formula & symmetry & case & functional & remark & result & observed \\
\hline
InP (110) surface & - & film thickness 12.6 Å & PBE & - & surface energy 0.59 J/m2 & surface energy = 0.86 J/m² ((110) face, fracture surface energy) \\
NiCuAl & P3m1 & (11-20) surface, 5.3 Å film & r2SCAN & doubtful: it includes the strain energy of another functional's geometry & surface energy 1.78 J/m2 & - \\
Hf2CN (11-20) surface & R-3m & film thickness 6.4 Å & r2SCAN & doubtful: it includes the strain energy of another functional's geometry & surface energy 3.51 J/m2 & - \\
naquite (FeSi) & - & (001)-oriented surface, film thickness 8.8 Å & PBEsol & - & mean distance to the nearest neighbour 2.288 Å; distance between the film's outermost nuclei 7.375 Å; shortest distance between two atoms 2.267 Å & - \\
zinc blende InN (110) surface & - & film thickness 10.6 Å & PBE & doubtful: it includes the strain energy of another functional's geometry & surface energy 1.34 J/m2 & - \\
GeSiN2O & P21 & (100) surface, 9.6 Å film & PBE0@PBE & - & ionization energy 8.14 eV & - \\
TaNb2CN2 (010) surface & Imm2 & film thickness 8.8 Å & PBE & - & density of states within about 0.2 eV of the Fermi level 0.421 states/eV per atom & - \\
roaldite (Fe4N) & - & - & PBE & - & density of states within about 0.4 eV of the Fermi level 1.008 states/eV per atom; spin polarisation near the Fermi level -49.65 %; largest spin moment on one atom 2.952 μB & ordered moment = 2 μB (perovskite type, for Fe, Fe(f) site) \\
WMoIn2As2 (100) surface & C2/m & film thickness 9.3 Å & RPBE & - & density of states within about 0.2 eV of the Fermi level 0.744 states/eV per atom & - \\
Ga6PN2As3 & P31m & - & PBE & - & density of states within about 0.4 eV of the Fermi level 0.077 states/eV per atom; shear modulus (Hill average) 45.17 GPa; Young's modulus (Hill average) 114.3 GPa; highest zone-centre vibration of the computed cell 531.2 cm⁻¹; energy of mixing from Ga2PAs and Ga2NAs in the P3m1 structure -15.01 meV/atom & - \\
TaSnS3Se & Pm & - & r2SCAN+D3(BJ) & - & lattice constant a 5.898 Å; lattice constant b 3.586 Å; lattice constant c 6.512 Å; density 5.725 g/cm³; mean distance to the nearest neighbour 2.490 Å; β of the conventional cell 90.29 ° & - \\
WMoB4 & R3m & (11-20) surface, 7.5 Å film & PBEsol & - & mean distance to the nearest neighbour 1.895 Å; distance between the film's outermost nuclei 6.165 Å; shortest distance between two atoms 1.664 Å & - \\
HfSSe & P3m1 & two-dimensional crystal, N = 3 layers & PBE+D3(BJ) & doubtful & electron affinity 5.12 eV & - \\
Ag3In2BiO6 & C2/m & - & PBE & - & volume 16.4 Å³/atom & - \\
Zr5Al2C3 & C2/m & neutral C-on-Al antisite (CAl), cell size N_atoms = 30 & r2SCAN & - & density of states within about 0.4 eV of the Fermi level 0.323 states/eV per atom & - \\
Na9Sb2P & C2/m & substitutional Te impurity at the Sb site (TeSb), 1 in every 4 substituted & PBEsol & doubtful & net spin moment of the cell 0.332 μB; largest spin moment on one atom 0.008 μB & - \\
PbCl2 & - & two-dimensional crystal & r2SCAN & - & mean in-plane Young's modulus of the sheet 16.31 N/m & - \\
half-Heusler MgAuSn & - & - & PBEsol & - & density of states within about 0.4 eV of the Fermi level 0.321 states/eV per atom & - \\
SnGeCSi5 & P1 & - & LDA & - & density of states within about 0.4 eV of the Fermi level 0.144 states/eV per atom & - \\
perovskite KMgH3 & - & neutral vacant H site (VH), 40-atom supercell, referenced to the pure elements & MACE-MPA-0 (machine-learned potential) & - & formation energy 1.00 eV & - \\
NbNi3 & Pmmn & (100) surface, 6.3 Å film & r2SCAN & - & work function 4.73 eV & - \\
Pt4TeS3Se4 & P3 & - & PBEsol & - & calculated gap between filled and empty levels 0.000 eV & - \\
α-GeSe & Pnma & sheet, 4 layers & HSE06@PBE & - & ionization energy 4.82 eV & GeSe (orthorhombic (GeS-type, Pnma)): ionisation energy = 5.47 eV (photoemission) \\
TaWMo2 & Fm-3m & - & PBE & - & elastic constant C44 100.2 GPa & - \\
SrHf5 & P2/m & - & PBEsol & - & density of states within about 0.2 eV of the Fermi level 1.243 states/eV per atom & - \\
Te5Se3 & Pm-3m & - & PBEsol & - & formation energy 0.05 eV/atom & - \\
VSnS4 & C2/m & - & LDA & - & net magnetic moment 0.07 μB/atom & - \\
LiSrB3S6 & Cc & - & PBE0 & - & calculated band gap 4.70 eV & - \\
CrPSe4 & C2/m & - & rev-vdW-DF2 & - & volume 23.2 Å³/atom & - \\
CeCuBi & F-43m & - & PBE & doubtful & density of states within about 0.2 eV of the Fermi level 2.830 states/eV per atom; spin polarisation near the Fermi level 67.57 % & - \\
fluorite-type Al2Cu & Fm-3m & (110) surface, 4.0 Å film & PBEsol & - & work function 4.49 eV & - \\
TaSe2 & P63/mmc & sheet, 1 layer & LDA & - & density of states within about 0.2 eV of the Fermi level 0.798 states/eV per atom & - \\